First-principles data

| Compound | Symmetry | Theory | Mean atomic volume [Å^3/atom] | measured |
|---|---|---|---|---|
| Li₂SrHgF₈ (lithium strontium mercury fluoride) | No. 2 | r2SCAN | 13.8 | - |
| La₂NiAgC (lanthanum nickel silver carbide) | No. 123 | r2SCAN | 21.4 | - |
| Sc₆TeSe₃S₂ | No. 12 | r2SCAN | 20.4 | - |
| NaBaUCl₆ (sodium barium uranium chloride) | No. 163 | r2SCAN+U | 32.7 | - |
| K2CdAu4S4 | Ibam | r2SCAN | 25.0 | volume 24.60 Å³/atom (diffraction) |
| CaAu₄ZnGa₂ intermetallic | No. 166 | r2SCAN | 18.9 | - |
| TlMgNpCl₆ (thallium magnesium neptunium chloride) | No. 163 | r2SCAN+U | 31.5 | - |
| YHfCoAs₂ (yttrium hafnium cobalt arsenide) | No. 186 | r2SCAN | 18.7 | - |
| Ti₄C₃P | No. 166 | r2SCAN | 11.4 | - |
| PbCl₃F₄ | No. 2 | r2SCAN+rVV10 | 19.9 | - |
| Ca₂MnS₃ (calcium manganese sulfide) | No. 62 | r2SCAN | 21.6 | - |
| SrMn₇N₁₀ (strontium manganese nitride) | No. 7 | r2SCAN | 13.5 | - |
| Cs₂LiAcBr₆ (cesium lithium actinium bromide) | No. 14 | r2SCAN+rVV10 | 36.5 | - |
| Hf₂SbSe₆ | No. 12 | r2SCAN+rVV10 | 26.3 | - |
| Cd₂CuTeO₆ | No. 12 | r2SCAN | 12.0 | - |
| LaPd₁₂Bi₃ intermetallic | No. 123 | r2SCAN | 17.6 | - |